* dipotassium dimolybdate (No. 2): PBEsol length of lattice vector a 6.966 Å, b-axis length 7.229 Å, c 7.553 Å, angle between the b and c axes 82.13 °, β angle 67.65 °, angle between the a and b axes 85.13 °
* diaspore (AlO(OH)) (Pnma): PBEsol polycrystalline shear modulus G 120 GPa, Young's modulus (isotropic average) 288 GPa, ν$_{iso}$ 0.201, elastic stiffness c11 343 GPa, elastic stiffness c12 92.9 GPa, elastic stiffness c13 83.3 GPa; vs observed: shear modulus 117.2 GPa (by Brillouin spectroscopy, on a single crystal)